Te6O11Cl2 (No. 63)
functional: r2SCAN+rVV10 shifted to the HSE06 gap
photon energy at which the direct absorption coefficient reaches 1 μm⁻¹: 4.26 eV
calculated absorption threshold measured from the band-gap energy: 0.12 eV
photon energy at which the direct absorption coefficient reaches 10 μm⁻¹: 4.37 eV
589 nm absorption coefficient due to k-conserving transitions: 0.00 per μm
theoretical maximum power conversion efficiency of a 0.5 μm thick solar cell from direct absorption: 0.0 %

C7H8AgN3O4 (No. 2)
functional: r2SCAN+rVV10
cell volume per atom: 9.4 Å3/atom
experiment: volume = 9.93 Å³/atom (173 K, diffraction)

SrAgSn2 (No. 63)
functional: r²SCAN
ε′(633 nm): 2.9
imaginary part of the dielectric function at 633 nm: 12

YHfPt6 (No. 123)
functional: r²SCAN
shear modulus G: 91.9 GPa
elastic modulus (E): 241 GPa
Poisson's ratio: 0.31
mass density: 18 g cm⁻³
bulk modulus: 214 GPa
universal anisotropy: 0.36

SiO2 (No. 64)
functional: r2SCAN shifted to the HSE06 gap
a-axis refractive index at 589 nm: 1.40
n (E ∥ b, λ = 589 nm): 1.41
c-axis refractive index at 589 nm: 1.41
experiment: SiO2 (quartz, P3121): refractive index = 1.553 (single crystal, at 450 nm, in the basal plane); SiO2 (α-quartz, P3121): refractive index = 1.544 (along c, electronic long-wavelength limit, extrapolated from dispersion)

Ni2H (P-3m1)
functional: r²SCAN
ħω_p (intraband, unscreened): 4.66 eV
smallest principal value of unscreened ħω_p: 4.11 eV
ħω of the lowest plasmon: 20.27 eV
negative of the ratio of the real to the imaginary part of the permittivity at 633 nm: 0.53
solar absorptance αs (opaque): 33 %
visible light transmission (VLT) through a 10 nm film: 25 %

LiEuP3O9 (No. 2)
functional: r²SCAN
magnitude of the Eu quadrupole coupling constant: 358 MHz
highest Eu NQR frequency: 107 MHz

TiFeIr2 (No. 123)
functional: r²SCAN
PDOS(EF) of titanium 3d orbitals per eV per atom of Ti: 0.68
PDOS(EF) of iron 3d orbitals per eV per atom of Fe: 1.14
PDOS(EF) of iridium 5d orbitals per eV per atom of Ir: 0.34